First-principles data

Ni3Pd (Fm-3m) (P = 5 GPa) was studied in GGA-PBEsol, where its magnetic moment per atom equals 0.47 μB per atom. Experiment gives Ni0.75Pd0.25 (alloy, Fm-3m) at ambient pressure a saturation moment per atom of 0.59 μB.
Within GGA-PBEsol, CrMnO4 (Cmmm) (-2.25% uniaxial strain along [100]) is found to have a magnetic moment per atom of 0.15 μB per atom. In experiments on unstrained Mn0.5Cr0.5O2 (alloy, orthorhombically distorted rutile, CaCl2 type, Pnnm), the saturation moment per atom is 0.107 μB.
FeNi (Pm-3m) (on the lattice of FePd) was studied in GGA-PBEsol, where its magnetic moment per atom equals 1.87 μB per atom. In the lab, unstrained FeNi (alloy, Fm-3m) shows a saturation moment per atom of 1.64 μB (magnetic induction).
Within HSE03, rutile MnF2 (P42/mnm) is found to have a magnetic moment per atom of 0.00 μB per atom.
Within PBE0, MgMnTe2 (P3m1) (remark: not the ground state) is found to have a magnetic moment per atom of 1.25 μB per atom.
CoPtPdMn (Pmmm) (uniaxial [010] strain of -0.8%) was studied in LDA, where its magnetic moment per atom equals 0.00 μB per atom.
Within GGA-PBE, PtCo2Ni (P3m1) is found to have a magnetic moment per atom of 1.10 μB per atom.
hcp thulium (under biaxial strain of +1.5% in the (0001) plane) was studied in LDA, where its magnetic moment per atom equals 1.12 μB per atom. Experiment gives unstrained Tm (P63/mmc) a saturation moment per atom of 7.14 μB (extrapolated to 0 K).
Within GGA-PBE, Ta3Ni2Zn (Fd-3m) is found to have a magnetic moment per atom of 0.00 μB per atom.
Zr2VRu3Si3 (Amm2) ([100]–[010] shear strain: +5.4%) was studied in GGA-PBE, where its magnetic moment per atom equals 0.15 μB per atom.
Within WC, Sr2TiRuO6 (P4/mbm) (under biaxial strain of +1% in the (001) plane) is found to have a magnetic moment per atom of 0.16 μB per atom.
ilmenite TiFeO3 (R-3) (+2% uniaxial strain along [0001], other dimensions held) was studied in GGA-PBEsol, where its magnetic moment per atom equals 0.80 μB per atom.